Computed values

Crystal & Space group & Theory & Theoretical band-gap energy [eV] & lab value \\
\hline
Ba2BN2H3 & No. 8 & HSE & 4.45 & - \\
KBaTa2O6 & No. 123 & r²SCAN & 0.00 & - \\
Na4Ba2O(PO4)2 & I4/mmm & HSE & 4.82 & - \\
CsTlTe2 & No. 140 & GGA-PBE & 0.41 & - \\
NaLiMn3As3 & No. 160 & r²SCAN & 0.00 & - \\
CuW3TeI5 & P-1 & HSE & 2.20 & - \\
silver chromium diselenide & No. 160 & r²SCAN & 0.83 & band gap = 0.5 eV (ordered layered phase, single crystal, optical conductivity from reflectivity) \\
BaTa2V2O11 & No. 166 & HSE & 4.11 & band gap = 2.36 eV (powder, UV-vis diffuse reflectance) \\
defect chalcopyrite HgAl2Se4 & No. 82 & HSEsol & 2.43 & - \\
SrMgGe & No. 62 & HSE & 0.37 & - \\
Zr3Te2S2Cl4 & No. 3 & HSEsol & 0.74 & - \\
RbLi2Bi & Fm-3m & HSE & 1.11 & - \\
LiBa2AuP2 & No. 187 & HSE & 0.38 & - \\
SrSn & Cmcm & HSE & 0.00 & - \\
Ag2NiO2 & No. 12 & r2SCAN+rVV10 & 0.00 & band gap = 0 eV (a metal, no gap) \\
CaW2O7 & No. 166 & HSE & 5.97 & - \\
Na3PtSb & No. 198 & HSE & 0.00 & - \\
Mg2SbSeI5 & No. 8 & HSE & 2.05 & - \\
Sr3SnSe4 & No. 36 & HSE & 1.24 & - \\
NaVBr3 & No. 63 & r2SCAN+rVV10 & 2.29 & - \\
LiAgIn2Se4 & No. 82 & DD-RSH-CAM with spin-orbit coupling & 2.23 & - \\
K3Nb3O6(BO3)2 & No. 189 & r²SCAN & 2.55 & - \\
BaFeO3 & No. 164 & r2SCAN+U & 0.00 & - \\
magnesium chloride fluoride & No. 62 & GGA-PBE & 5.14 & - \\
K2CO3 & Fmm2 & r²SCAN & 3.93 & - \\
YAlF6 & Fm-3m & PBE0 & 10.34 & - \\
AlWO4 & No. 12 & r2SCANh & 1.58 & - \\
AlGe2TaO6 & No. 146 & r²SCAN & 2.53 & - \\
Na3CuC4 & No. 119 & DD-r2SCANH with spin-orbit coupling & 4.05 & - \\
magnesium iodate & No. 4 & HSE & 4.99 & - \\
GaAlO3 & R3c & HSE & 5.88 & GaAlO3 (alloy, R-3c): band gap = 6.45 eV (film, XPS energy-loss onset) \\
Lu2Ni3Cu14 & No. 166 & r²SCAN & 0.00 & - \\